First-principles data

| Compound | Symmetry | Case | Functional | Remark | Result | experimental value |
|---|---|---|---|---|---|---|
| SnHf3O8 | #71 | (001) facet, thickness t = 3.4 Å | PBEsol | - | WF 5.9 eV | - |
| GaTeCl | Pnnm | sheet, 2 layers | PBE+D3(BJ) | - | electron affinity (EA) 4.3 eV | - |
| FeVS2Te2 | #8 | sheet, 2-layer-thick film | PBE+D3(BJ) | - | energy of cleavage 0.7 J/m2 | - |
| In3Al2GaN6 | #8 | carbon-for-nitrogen substitution (site 4 of 4), 1 of 24 replaced | PBE+D3(BJ) | - | total magnetization of the cell 0.994 μ_B; largest on-site spin moment 0.410 μ_B | - |
| InBP2 | #115 | zinc-for-indium substitution, 1 of 8 replaced | revPBE+D3(BJ) | - | calculated electronic gap between occupied and empty levels 0.000 eV | - |
| CoSi2 | - | (110) film, with a thickness of about 10 Å | PBE | - | density of states N(E) averaged over approximately E_F ± 0.2 eV 0.483 states/eV per atom | - |
| B2 YCu | - | - | PBE | - | volume per atom 21 Å³/atom | - |
| Sb4Se3Te3 | #6 | - | MACE-MPA-0+D3(BJ) (machine-learned potential) | - | modulus of rigidity (Hill average) 17.14 GPa; Young's modulus (Voigt–Reuss–Hill average) 44.50 GPa; Voigt-Reuss-Hill Poisson ratio ν_VRH 0.298 | - |
| CSi7 | #8 | (010) facet, thickness t = 9.1 Å | PBEsol | - | surface energy σ 1.3 J/m2 | - |
| BP | - | sheet | PBE | - | mean 2D Young's modulus 135.6 N/m | - |
| BaMnCoAs2 | I-4m2 | (100) surface, 4.0 Å film | PBE | - | density of states N(E) averaged over approximately E_F ± 0.2 eV 0.726 states/eV per atom; spin polarisation near the Fermi level -36.71 %; largest on-site spin moment 3.406 μ_B | - |
| 3R-MoS2 | - | sheet, 2-layer-thick film | LDA | doubtful | IP 5.6 eV | MoS2 (2H monolayer, P63/mmc): ionisation energy 6.02 eV (monolayer, UPS) |
| W2MoSi6 | #71 | germanium-for-silicon substitution (next to 2 Mo, 5 Si and 3 W), Ge doping level: 16.7% | LAK | - | density of states N(E) averaged over approximately E_F ± 0.4 eV 0.101 states/eV per atom | - |
| LiH | #225 | - | HSE06 | - | calculated energy gap 4.0 eV | - |
| MgO | #225 | arsenic-for-oxygen substitution, 1 of 27 replaced | PBE0 | - | calculated largest spacing between adjacent energy levels near the Fermi level 3.135 eV; calculated electronic gap between occupied and empty levels 0.000 eV; total magnetization of the cell 1 μ_B; largest on-site spin moment 0.361 μ_B | undoped MgO (rocksalt, Fm-3m): band gap 7.67 eV (direct) |
| FeCoNi4B6 | #8 | - | r2SCAN | doubtful: it includes the strain energy of another functional's geometry | enthalpy of formation -0.2 eV/atom | - |